- Cs2LiGaCl6 [No. 166]: PBE mean atomic volume 28 Å³/atom
- PdTaNbSe6 [No. 8]: rVV10 mean atomic volume 23 Å³/atom
- AlGa3O6 [No. 8]: PBEsol mean atomic volume 10 Å³/atom
- MoGeSi [Pnma]: MACE-MPA-0 (machine-learned potential) mean atomic volume 15 Å³/atom
- rock-salt ScP [Fm-3m]: PET-MAD-S 1.6 (machine-learned potential) mean atomic volume 19 Å³/atom [measured: volume 18.74 Å³/atom (diffraction)]
- ZrGeO4 [No. 65]: rigid-ion Morse (force field) mean atomic volume 11 Å³/atom [measured: ZrGeO4 (I41/a): volume 10.41 Å³/atom (diffraction)]
- Zn2SeTe [No. 156]: Stillinger-Weber (force field) mean atomic volume 26 Å³/atom
- InBi [No. 129]: PBEsol mean atomic volume 29 Å³/atom [measured: volume 29.88 Å³/atom (diffraction)]
- KLiTaNbO6 [No. 216]: SevenNet-l3i5 (machine-learned potential) mean atomic volume 13 Å³/atom
- Zr2SnPbH6 [No. 38]: PBE mean atomic volume 12 Å³/atom
- BaPbBiSbS6 [No. 8]: PBE mean atomic volume 27 Å³/atom
- Hf3SiO8 [Cmmm]: MACE-MPA-0 (machine-learned potential) mean atomic volume 11 Å³/atom
- In2SbAs [P-4m2]: RPBE mean atomic volume 35 Å³/atom
- NbAsP [C2/m]: PBEsol mean atomic volume 17 Å³/atom
- In2Ga3As5 [No. 5]: r2SCAN mean atomic volume 25 Å³/atom
- RuNiAl4 [No. 166]: PBEsol mean atomic volume 16 Å³/atom
- Ta3N5 [Cmcm]: PBE mean atomic volume 13 Å³/atom [measured: volume 12.82 Å³/atom (diffraction)]
- TiNbAl6 [No. 65]: LDA mean atomic volume 15 Å³/atom
- Al2B2N2SbAs [No. 25]: PET-MAD-S 1.6+D3(BJ) (machine-learned potential) mean atomic volume 17 Å³/atom
- Si3As4 [P-43m]: PBE mean atomic volume 22 Å³/atom
- CdHgTeSe [No. 6]: Stillinger-Weber (force field) mean atomic volume 31 Å³/atom
- Cd6SeS5 [No. 8]: PBEsol mean atomic volume 25 Å³/atom
- Zn2PI [No. 160]: SevenNet-0+D3(BJ) (machine-learned potential) mean atomic volume 26 Å³/atom
- WCrO6 [No. 25]: PBEsol (remark: doubtful) mean atomic volume 13 Å³/atom
- orthorhombic YbH2: MACE-MPA-0+D3(BJ) (machine-learned potential) mean atomic volume 11 Å³/atom [measured: volume 11.84 Å³/atom (diffraction)]
- TaW6 [C2/m]: EAM (force field) mean atomic volume 16 Å³/atom
- Sc4AlN5 [No. 12]: PBEsol mean atomic volume 11 Å³/atom
- SrCdF4 [No. 166]: PET-MAD-S 1.6 (machine-learned potential) mean atomic volume 14 Å³/atom
- InGaNAs [No. 156]: PET-OMat-S (machine-learned potential) mean atomic volume 20 Å³/atom
- Al3AsN2 [Cmc21]: PBE mean atomic volume 14 Å³/atom
- As4Sb4Se5STe6 [No. 2]: PET-OMat-S+D3(BJ) (machine-learned potential) mean atomic volume 27 Å³/atom
- WZrMo2Se8 [No. 25]: rev-vdW-DF2 mean atomic volume 21 Å³/atom